Simulation summary

| formula | symmetry | system | theory | remark | result | experimental value |
|---|---|---|---|---|---|---|
| Au3NbTe4 | No. 42 | - | r2SCAN meta-GGA | - | crystal density 8.24 g/cm3; energy relative to competing phases 76 meV per atom; cohesive energy per atom 3.45 eV/atom | - |
| Zr6AuBi | No. 200 | - | anisotropic Eliashberg theory in PBEsol | - | critical temperature within the anisotropic Migdal–Eliashberg formalism 0.4 K | - |
| Th3B2C3 | No. 10 | - | r2SCAN meta-GGA | - | ρ(300 K) for 8 nm × 8 nm wire from r2SCAN 48.0 μΩ·cm | - |
| Ba3Ti3O6(BO3)2 | No. 157 | treated as non-magnetic | r2SCAN meta-GGA | - | mean atomic volume 12.9 Å^3/atom | Ba3Ti3O6(BO3)2 (P-62m): volume 13.03 Å³/atom (diffraction) |
| double perovskite LiBa2ReO6 | No. 225 | - | r2SCAN+rVV10 | - | crystal density 7.10 g/cm3; energy relative to competing phases -99 meV per atom; cohesive energy per atom 5.77 eV/atom | - |
| CsAlMo2O8 (cesium aluminum molybdate) | No. 164 | - | r2SCAN meta-GGA | - | formation energy per atom -2.45 eV/atom | - |
| NHF6 | No. 119 | - | HSE06 hybrid DFT | - | calculated band-gap energy 5.67 eV | - |
| scheelite-type samarium arsenate | - | - | r2SCAN meta-GGA | without LO-TO splitting | maximum zone-center phonon frequency (no LO-TO splitting) 833 1/cm | SmAsO4 (I41/amd): highest zone-centre phonon 879 cm⁻¹ (polarised Raman) |
| Tl3IBr2 | No. 63 | - | r2SCAN+rVV10 | - | crystal density 7.18 g/cm3; energy relative to competing phases 18 meV per atom; cohesive energy per atom 2.77 eV/atom | - |
| ThSe2 (thorium diselenide) | No. 11 | - | r2SCAN meta-GGA | - | total (electronic + ionic) dielectric constant 15.4 | - |
| MgPtSn | No. 186 | - | r2SCAN meta-GGA | - | energy width of the hyperbolic regime 0.00 eV; CIE 1976 a,b chroma 3; L* 75; a* value 1; CIELAB yellow-blue coordinate b* 2; minimum principal-axis plasma energy ħω_p,min 6.49 eV | - |
| TlAuGe2Br4 | No. 140 | - | r2SCAN+rVV10 | - | net magnetization 0.00 Bohr magnetons per atom | - |
| CuAs3 | Im-3m | - | r2SCAN meta-GGA | - | formation energy per atom 0.20 eV/atom | - |
| Ca3InH | No. 221 | - | r2SCAN meta-GGA | - | net magnetization 0.00 Bohr magnetons per atom | - |
| La3Si6N11 | No. 100 | - | DD-r2SCANH with spin-orbit coupling | - | DD-r2SCANH minimum direct gap minus fundamental gap 0.00 eV | - |
| Nb2CSb2 | R-3m | - | r2SCAN, for the best-conducting or the mean polarisation | - | energy of the lowest-lying plasmon mode for the most conducting or the mean polarization 18.07 eV | - |